First-principles data

Formula, Space group, Case, Method, Remark, E_vac − E_CBM [eV], lab value
c-BAs, -, "(110) surface, 20.4 Å film", HSE06, -, 4.46, -
Cs2Se, Pnma, "(001) surface, 10.7 Å film", LDA, -, 1.50, -
InN, #216, "(110) surface, 10.6 Å film", PBEsol, -, 4.86, InN (P63mc): electron affinity 5.8 eV (approximate)
ordered WSe0.5Te1.5, -, sheet, r²SCAN, doubtful, 4.49, -
TcAgO4, #88, "(001) surface, 11.1 Å film", PBE, -, 5.71, -
GeTe, -, sheet, LDA, -, 3.67, -
wurtzite GaAs, #186, "(11-20) surface, 6.0 Å film", PBEsol, -, 4.53, "GaAs (zincblende, F-43m): electron affinity 4.1 eV (300 K)"
chalcopyrite GaCuS2, -, "(110) surface, 5.6 Å film", PBEsol, -, 4.66, -
Hf2N2O, I4/mmm, "(101) surface, 11.2 Å film", PW91, -, 2.72, -
BiSb, #160, "(11-20) surface, 11.1 Å film", rSCAN, -, 4.34, -
tetragonal YOF, -, "(100) surface, 3.8 Å film", PBEsol, -, 1.47, -
β-ZrNCl, -, "sheet, 2 layers", PBE+D3(BJ), -, 4.75, -
AlCl3, C2/m, "sheet, 2 layers", TPSS, -, 2.25, -
CdCl2-type CoCl2, R-3m, "sheet, 2 layers", rVV10, -, 6.07, -
BN, #216, "(110) surface, 7.7 Å film", PBE, -, 4.13, "BN (cubic, F-43m): electron affinity -0.3 eV"
β-Zn2BaAs2, #139, "(101) surface, 11.7 Å film", AM05, -, 3.81, -
SnGeTeSe, -, sheet, r2SCAN+rVV10, doubtful, 3.60, -
ordered Sb2Se2.5S0.5, -, sheet, PBE+D3, -, 4.89, -
Ta2O5, #12, "(001) surface, 10.3 Å film", LDA, -, 4.60, Ta2O5 (phase not stated): electron affinity 3.3 eV
3C-SiC, F-43m, "(110) surface, 13.9 Å film, hydrogen-capped", r²SCAN, -, 3.25, -
ordered Mg0.8Cd0.2Se, #160, "(11-20) surface, 6.4 Å film", LAK, -, 3.36, -
β-InSe, #194, "sheet, 1 layer", HSE06@PBE, -, 4.09, "InSe (layered, R3m): electron affinity 4.45 eV (few layers)"
ordered Sn0.5Ge0.5Te, #8, "(010) surface, 6.4 Å film", HSE06@PBE, -, 4.04, -
ordered Mg0.8Zn0.2O, -, "(100) film, about 13 Å thick ({211} on the underlying cubic axes), with Sn for the outermost Mg", HSE06@PBE, -, 4.14, -